indium phosphide, film, in (110) orientation,, ≈10 Å thick, P → Sb substitution at the outermost P sites by HSE06@PBE → ionization potential (IP) 4.5 eV
α-diplatinum silicide by PBEsol → V/N 15 Å³/atom [lab value: volume = 15.49 Å³/atom (diffraction)]
MgZnSe2 (P63mc) by PBEsol → hole effective mass (harmonic mean over directions) 0.330 m_0
CdPt2Sr2 (Immm, orthorhombic), (100) face, film thickness 9.1 Å by PBE (remark: doubtful) → mean density of states in a window of roughly ±0.2 eV centred on E_F 0.447 states/eV per atom
cubic cesium hexafluoroaluminate (Fm-3m, cubic), neutral V(Cs) (6-fold site), 40-atom simulation cell by r2SCAN (remark: doubtful: the cells may differ in a second way, such as a distortion that only some of them made, so their differences needn't come from the stated change) → average outward breathing displacement of the defect's nearest neighbours -0.001 Å, max. displacement of host atoms 0.712 Å
cubic strontium stannate (Pm-3m, cubic) by HSE06@PBE → calculated energy band gap 2.8 eV [lab value: SrSnO3 (Pnma): optical gap = 3.88 eV (298 K, direct allowed transition, undoped, UV-visible absorption)]
SnSSe (Cm, monoclinic), free-standing 2D crystal, 2-layer by PBEsol+D3(BJ) → cleavage energy E_cl 0.6 J/m²
YAlO3 (P3m1, trigonal), (11-20) face, film thickness 5.0 Å by HSE06@PBE → electron affinity (EA) 2.3 eV
InAu3 (Pmmn, orthorhombic), (100) face, film thickness 9.4 Å by r2SCAN (remark: doubtful: it includes the strain energy of another functional's geometry) → surface energy γ 0.7 J/m²
TaSiC2 (P3m1, trigonal), neutral H(i), 32-atom simulation cell by RPBE → mean density of states in a window of roughly ±0.4 eV centred on E_F 0.249 states/eV per atom
WNbS3Te (P3m1), Se substituting for S (site 2 of 3), 1 in 12 by r²SCAN+D3(BJ)-ATM (remark: doubtful) → mean density of states in a window of roughly ±0.4 eV centred on E_F 0.509 states/eV per atom
gallium niobate (C2/m, monoclinic), (100) face, film thickness 17.9 Å by LDA → electron affinity (EA) 4.7 eV